Calculated properties

Nb2Se9 (space group C2/c), neutral selenium-site vacancy (V_{Se}) (site 5 of 5), simulation box of 44 atoms / M08-HX / theoretical largest gap near E_F 3.769 eV / theoretical highest occupied to lowest unoccupied eigenvalue gap 3.769 eV
bixbyite In2O3 (space group Ia-3), Ge substituting for In (site 1 of 2), 1 in 16 / r²SCAN+rVV10 / theoretical largest gap near E_F 1.537 eV / theoretical highest occupied to lowest unoccupied eigenvalue gap 0.000 eV [lab value: undoped In2O3 (Ia-3): band gap = 2.95 eV (ceramic, diffuse reflectance)]
B3 BeSe / MS0 / theoretical largest gap near E_F 3.342 eV / theoretical highest occupied to lowest unoccupied eigenvalue gap 3.342 eV [lab value: band gap = 4.2 eV]
PbMgSSe (space group P2/m), tellurium atom occupying a selenium lattice site (Te_{Se}), 1 out of 8 / TASK / theoretical largest gap near E_F 1.708 eV / theoretical highest occupied to lowest unoccupied eigenvalue gap 1.708 eV
Al2In5As7 (space group P1), mercury atom occupying an aluminum lattice site (Hg_{Al}) (site 2 of 2), 1 out of 4 / r²SCAN+rVV10 / theoretical largest gap near E_F 0.395 eV / theoretical highest occupied to lowest unoccupied eigenvalue gap 0.000 eV
two-layer pseudowollastonite (CaSiO3) (space group C2/c), Ga substituting for Si (site 1 of 2), 1 in 6 / HISS / theoretical largest gap near E_F 5.733 eV / theoretical highest occupied to lowest unoccupied eigenvalue gap 0.358 eV / net magnetic moment of the simulation cell (spin only) 1 μ_B / highest spin moment of any atom 0.400 μ_B
AlIn4P3As2 (space group Imm2), neutral phosphorus-site vacancy (V_{P}) (next to 2 Al and 2 In), simulation box of 30 atoms / HISS / theoretical largest gap near E_F 1.150 eV / theoretical highest occupied to lowest unoccupied eigenvalue gap 0.000 eV
CuTlSe (space group P4/nmm) / HSE / theoretical largest gap near E_F 0.427 eV / theoretical highest occupied to lowest unoccupied eigenvalue gap 0.427 eV [lab value: CuTlSe (P4/nmm): band gap = 0.56 eV (polycrystal, doped, Arrhenius fit of Hall carrier density)]
GeS2 (space group Fdd2), cadmium atom occupying a germanium lattice site (Cd_{Ge}) (site 1 of 2), 1 out of 12 / N12 / theoretical largest gap near E_F 1.882 eV / theoretical highest occupied to lowest unoccupied eigenvalue gap 1.882 eV [lab value: undoped GeS2 (amorphous): optical gap = 3.07 eV (298 K, Tauc gap)]
β-HgS, oxygen atom occupying a sulfur lattice site (O_{S}), doped with 3.7% oxygen / r²SCANh / theoretical largest gap near E_F 0.281 eV / theoretical highest occupied to lowest unoccupied eigenvalue gap 0.281 eV [lab value: HgS (F-43m): optical gap = 0.54 eV (film, absorption edge from transmission and reflection)]
Al6In2P5As3 (space group P3m1), neutral arsenic-on-aluminum antisite (As_{Al}) (site 4 of 6), simulation box of 64 atoms / GW (G0W0 from r²SCAN) / theoretical largest gap near E_F 0.496 eV / theoretical highest occupied to lowest unoccupied eigenvalue gap 0.496 eV
TlKS (space group P2_1/m), neutral thallium-on-potassium antisite (Tl_{K}), simulation box of 36 atoms / r²SCAN+SOC / theoretical largest gap near E_F 1.805 eV / theoretical highest occupied to lowest unoccupied eigenvalue gap 1.805 eV